Calculated properties

face-centered cubic cobalt, +0.5% uniaxial strain along [111] by r2SCAN meta-GGA -> magnetic moment per atom 1.89 μ_B/atom; vs observed: unstrained Co (close-packed cubic, Fm-3m): saturation moment per atom 1.7 μB
ordered Sr₀.₅Ca₀.₅RuO₃ in Imm2 by DFT (PBEsol) -> magnetic moment per atom 0.35 μ_B/atom
Mn₃Li₂AsO₈ in C2/m by PBE+U -> magnetic moment per atom 0.29 μ_B/atom
VWO₄ in Cmmm by DFT (PBE) -> magnetic moment per atom 0.00 μ_B/atom
RhFe₃N in Pm-3m, +1.6% biaxial strain in the (111) plane, other dimensions held by DFT-LDA (remark: doubtful) -> magnetic moment per atom 1.48 μ_B/atom; vs observed: unstrained RhFe3N (Pm-3m): saturation moment per atom 1.66 μB (powder, saturation magnetisation)
Mn2FePd3 in Cmmm by DFT-LDA (remark: doubtful) -> magnetic moment per atom 1.28 μ_B/atom
Zn₂Cd₃CuO₆ in P3m1 by DFT (PBE) -> magnetic moment per atom 0.06 μ_B/atom
B2 CoFe in Pm-3m by DFT (PBEsol) -> magnetic moment per atom 2.23 μ_B/atom; vs observed: saturation moment per atom 2.42 μB (ordered alloy)
VTi₃O₈ in C2/m by LAK -> magnetic moment per atom 0.08 μ_B/atom
potassium hexafluoromolybdate(III) in Fm-3m, at 10 GPa by DFT-LDA -> magnetic moment per atom 0.30 μ_B/atom
manganese(II) bromide in C2/m by r2SCAN+rVV10 -> magnetic moment per atom 0.00 μ_B/atom
AlAg₃Co₂ in P2/m, on the lattice of Co2Ag3Cu by DFT (PBE) -> magnetic moment per atom 0.47 μ_B/atom
NiMnP₂S₆ in C2 by DFT (PBE) -> magnetic moment per atom 0.30 μ_B/atom
EuAl4 in I4/mmm by r2SCAN meta-GGA -> magnetic moment per atom 1.41 μ_B/atom; vs observed: saturation moment per atom 1.36 μB (tetragonal BaAl4-type, single crystal, in a saturating field, 2 K, magnetisation versus field)
wolframite nickel tungstate, +2.4% uniaxial strain along [100] by DFT (PBE) -> magnetic moment per atom 0.33 μ_B/atom
Rb2MnTe2 in Ibam, -2.25% biaxial strain in the (001) plane, other dimensions held by DFT (PBE) -> magnetic moment per atom 1.00 μ_B/atom
InCrBr3 in P21/c by r2SCAN+rVV10 -> magnetic moment per atom 0.80 μ_B/atom
FeRuAl₂O₆ in C2/m by r2SCAN meta-GGA -> magnetic moment per atom 0.66 μ_B/atom
CaHfFe4 in P-6m2, spins ferromagnetic by r2SCAN meta-GGA -> magnetic moment per atom 1.27 μ_B/atom
Sn₂Mn₅ScC₂ in I4/mmm, -0.75% biaxial strain in the (110) plane by DFT (PBE) -> magnetic moment per atom 1.53 μ_B/atom
FeCo2Si in Fm-3m by WC -> magnetic moment per atom 1.37 μ_B/atom; vs observed: saturation moment per atom 1.492 μB (L2_1 Heusler, 5 K, SQUID magnetometry)
CoLaAsO in P4/nmm, at 4 GPa by DFT-LDA -> magnetic moment per atom 0.12 μ_B/atom; vs observed: CoLaAsO (tetragonal ZrCuSiAs-type layered oxypnictide, P4/nmm) at ambient pressure: saturation moment per atom 0.07 μB (powder, magnetization)
TiNaNI in R3m by DFT (PBE) -> magnetic moment per atom 0.23 μ_B/atom
MnBe₁₂ in I4/mmm by WC -> magnetic moment per atom 0.10 μ_B/atom
gadolinium hexaboride in Pm-3m, at 2.5 GPa by DFT (PBEsol) -> magnetic moment per atom 0.97 μ_B/atom
MnSbSe₂I in C2/m, spins alternating (001) planes by WC -> magnetic moment per atom 0.00 μ_B/atom
FeInCs₂F₆ in Fm-3m by r2SCAN meta-GGA -> magnetic moment per atom 0.00 μ_B/atom
Ni5BiO8 in R-3m by r2SCAN meta-GGA -> magnetic moment per atom 0.07 μ_B/atom
SnOsMn in P6₃/mmc by DFT (PBE) -> magnetic moment per atom 1.04 μ_B/atom
TiCo2Bi in Fm-3m by r2SCAN meta-GGA -> magnetic moment per atom 0.72 μ_B/atom
Sr3CrO5 in I4/mcm by PBE+U -> magnetic moment per atom 0.22 μ_B/atom
CrNiAs in P-62m, +4.5% shear strain between [11-20] and [1-100] by r2SCAN meta-GGA -> magnetic moment per atom 1.04 μ_B/atom; vs observed: unstrained CrNiAs (P-62m): saturation moment per atom 0.3713 μB (powder, 4.2 K, SQUID magnetometry)